HSE06 run on CsNaSeF6 in P312, +2% biaxial strain in the (0001) plane, other dimensions held finished: calculated band gap = 5.7 eV
rVV10 run on GeSn2S2Se4 in P3m1 finished: calculated band gap = 0.0 eV
HSE06 run on Ni3Si in I4/mmm finished: calculated band gap = 0.0 eV; vs expt.: Ni3Si (Pm-3m): band gap 0 eV (metallic, no gap)
HSE06 run on ZnCdGa4O8 in C2/m finished: calculated band gap = 2.7 eV
HSE06 run on Hf4PtPd in P4/mmm, +1.2% uniaxial strain along [001] finished: calculated band gap = 0.0 eV
rVV10 run on ordered Ga2Se1.5Te1.5 in Cm (remark: doubtful: it relaxed to a cell whose proportions differ from the given one's by over 8%) finished: calculated band gap = 0.2 eV
evGW0@PBEsol run on Sr2NBr in R3m finished: calculated band gap = 2.8 eV
r2SCAN run on MgScRh4 in F-43m finished: calculated band gap = 0.0 eV
r2SCAN run on Ca3Pd2Au in P4/mmm finished: calculated band gap = 0.0 eV
HSE06 run on Ga3AlNSb2As in Pm finished: calculated band gap = 0.0 eV
HSE06 run on InAl2BP4 in R3m, at 8 GPa finished: calculated band gap = 0.7 eV
TM run on zinc-blende BP in F-43m, -1% biaxial strain in the (110) plane finished: calculated band gap = 1.0 eV; vs expt.: unstrained BP (F-43m): band gap 2.0 eV (300 K)
GW (G0W0 from r2SCAN) run on AlSiCN in P3m1 finished: calculated band gap = 4.7 eV
GAM run on Zr4PdAg in P4/mmm finished: calculated band gap = 0.0 eV
r2SCAN+D3(BJ)-ATM run on Ca3AlGa2Si2NbO14 in C2, +0.5% uniaxial strain along [100] finished: calculated band gap = 4.3 eV
HSE12 run on La2Ag3AuSi4 in C222 finished: calculated band gap = 0.0 eV